{"compound": "TaTi3Si2Ge2", "space_group": "Pmm2", "system": "Nb substituting for Ta, 1 in 4", "method": "DFT (r2SCAN)", "ΔE_sub [eV]": -0.31}
{"compound": "V2SrO6", "space_group": "C2/m, #12", "method": "hybrid DFT (HSE06)", "calculated direct gap E_g,dir [eV]": 4.153, "harmonic average of the effective mass of holes over crystal directions [m0]": 1.614}
{"compound": "PdBa2PH", "space_group": "P21/m, #11", "system": "(010) slab, film thickness 8.8 Å", "method": "DFT (r2SCAN)", "ionisation energy [eV]": 2.58}
{"compound": "MoMnIn2O6", "space_group": "R3, #146", "method": "rSCAN", "remark": "doubtful: it includes the strain energy of another functional's geometry", "ΔE_f [eV/atom]": -1.88}
{"compound": "YTaN2O", "space_group": "Pmc21", "system": "(110) surface, 9.4 Å film", "method": "TASK", "calculated direct gap E_g,dir [eV]": 3.445, "expt.": "bulk YTaN2O (alloy, Pnma): band gap 2.1 eV (diffuse reflectance)"}
{"compound": "BiSnGa", "space_group": "Cm, #8", "method": "DFT (LDA)", "density of electronic states g(E) within roughly 0.4 eV on either side of the Fermi level [states/eV per atom]": 0.487}
{"compound": "WNb2TaS8", "space_group": "P-6m2, #187", "system": "selenium replacing sulfur (site 3 of 4), site fraction 1/32", "method": "OFR2", "remark": "doubtful: the cells may differ in a second way, such as a distortion that only some of them made, so their differences needn't come from the stated change", "density of electronic states g(E) within roughly 0.4 eV on either side of the Fermi level [states/eV per atom]": 0.503}
{"compound": "Pd8Si2P", "space_group": "P-1, #2", "system": "neutral carbon interstitial, vs. pure elements, 33 atoms/cell", "method": "DFT (PBEsol)", "defect formation enthalpy ΔH_f [eV]": 2.74}
{"compound": "AuPd2Cr", "space_group": "P4/mmm, #123", "method": "DFT (PBEsol)", "K_0 [GPa]": 183}
{"compound": "HfSrO3", "space_group": "Cmcm, #63", "method": "hybrid DFT (HSE06)", "calculated widest gap in the density of states around E_F [eV]": 5.604, "calculated energy separation between the highest filled and lowest empty states [eV]": 5.604, "expt.": "HfSrO3 (cubic perovskite, Pm-3m): band gap 6.1 eV"}
{"compound": "Y6RuGa2", "space_group": "P-62m", "system": "(10-10) surface, 6.7 Å film", "method": "hybrid DFT (HSE06)", "remark": "doubtful: it includes the strain energy of another functional's geometry", "surface formation energy [J/m²]": 1.13}
{"compound": "M-type TaLuO4", "space_group": "C2/c, #15", "system": "calcium replacing tantalum, site fraction 1/4", "method": "WC", "cell spin magnetic moment [Bohr magnetons]": 3, "highest spin moment of any atom [Bohr magnetons]": 0.594}
{"compound": "In5Ag4", "space_group": "C2/m, #12", "method": "DFT (PBEsol)", "ΔE_f [eV/atom]": 0.01}
{"compound": "ordered Mg0.4Zn0.6S", "space_group": "I-4m2, #119", "system": "(100) slab, film thickness 3.9 Å", "method": "DFT (LDA)", "calculated direct gap E_g,dir [eV]": 3.284}
{"compound": "beta-Y2Si2O7", "system": "rhodium replacing silicon, site fraction 1/6", "method": "DFT (r2SCAN)", "calculated energy separation between the highest filled and lowest empty states [eV]": 1.214}
{"compound": "KNiAu3C6N6", "space_group": "P312", "system": "Ge substituting for C, 1 in 12", "method": "hybrid DFT (HSE06)", "a-axis lattice constant [Å]": 7.151, "c lattice constant [Å]": 7.655, "average distance from the impurity site to its closest neighbour [Å]": 1.636, "relative change in mean atomic volume [%]": 1.696}
{"compound": "YPt2Cu2", "space_group": "I4/mmm", "system": "(100) surface, 3.7 Å film", "method": "mTASK", "calculated energy gap [eV]": 0.00}
{"compound": "Pt3Pd3Ge2Si", "space_group": "P-6", "method": "DFT (r2SCAN)", "density of electronic states g(E) within roughly 0.4 eV on either side of the Fermi level [states/eV per atom]": 0.212}
{"compound": "InZr2ScN", "space_group": "P4/mmm, #123", "system": "neutral indium vacancy, supercell of 30 atoms", "method": "DFT (r2SCAN)", "density of electronic states g(E) within roughly 0.4 eV on either side of the Fermi level [states/eV per atom]": 0.597}
{"compound": "Sc8Ge3BiTe4", "space_group": "R-3m, #166", "system": "neutral tellurium vacancy (site 2 of 2), supercell of 32 atoms", "method": "DFT (LDA)", "density of electronic states g(E) within roughly 0.4 eV on either side of the Fermi level [states/eV per atom]": 0.412}
{"compound": "Ag2Au3In5Ni2", "space_group": "Imm2, #44", "method": "optPBE-vdW", "remark": "doubtful: it includes the strain energy of another functional's geometry", "ΔH_mix relative to NiAu4Ag (P4/mmm) and NiIn4Ag (P4/mmm) [meV atom⁻¹]": -52.81}
{"compound": "MgCaK2As2", "space_group": "P-4m2, #115", "system": "tin replacing arsenic, site fraction 1/8", "method": "DFT (LDA)", "remark": "doubtful: it includes the strain energy of another functional's geometry", "ΔE_sub [eV]": 2.05}
{"compound": "AlLiRb2F6", "space_group": "P-3m1, #164", "system": "(11-20) slab, film thickness 11.7 Å", "method": "r2SCAN+SOC", "calculated direct gap E_g,dir [eV]": 6.622}
{"compound": "Co7Nb2", "space_group": "C2/m, #12", "method": "PET-OMat-S (machine-learned potential)", "remark": "doubtful", "mean atomic volume [Å³/atom]": 12.1}
{"compound": "Rh6Mn2B", "space_group": "Fm-3m, #225", "system": "(111) slab, film thickness 17.9 Å", "method": "PET-OMat-S (machine-learned potential)", "surface formation energy [J/m²]": 1.77}
{"compound": "PtIr3", "space_group": "P4/mmm, #123", "system": "(110) slab, film thickness 5.8 Å", "method": "DFT (PBEsol)", "surface formation energy [J/m²]": 2.98}
{"compound": "PdTi", "space_group": "P4/mmm, #123", "system": "(110) slab, film thickness 15.8 Å", "method": "hybrid DFT (HSE06)", "remark": "doubtful: it includes the strain energy of another functional's geometry", "surface formation energy [J/m²]": 1.99}
{"compound": "NbSe2", "space_group": "P63/mmc, #194", "system": "yttrium replacing niobium (site 2 of 2), site fraction 1/12", "method": "r2SCAN+D3(BJ)", "density of electronic states g(E) within roughly 0.4 eV on either side of the Fermi level [states/eV per atom]": 0.572}
{"compound": "AuTa", "system": "(101) slab, around 12 Å thick, {111} surface in the parent cubic setting, substitutional V on the outermost Ta sites", "method": "hybrid DFT (HSE06)", "density of electronic states g(E) within roughly 0.2 eV on either side of the Fermi level [states/eV per atom]": 0.476, "spin polarization near E_F [%]": -4.81, "highest spin moment of any atom [Bohr magnetons]": 2.806}
{"compound": "chalcopyrite MgSiP2", "system": "ruthenium replacing silicon, site fraction 1/10", "method": "DFT (r2SCAN)", "ΔE_sub [eV]": 1.41}
{"compound": "Zn5Ag2Ru", "space_group": "Fmmm, #69", "system": "neutral ruthenium vacancy, supercell of 32 atoms", "method": "DFT (r2SCAN)", "density of electronic states g(E) within roughly 0.4 eV on either side of the Fermi level [states/eV per atom]": 0.328}
{"compound": "Bi3SbS8", "space_group": "Cm, #8", "method": "r2SCAN+D3(BJ)", "ΔE_f [eV/atom]": -0.40}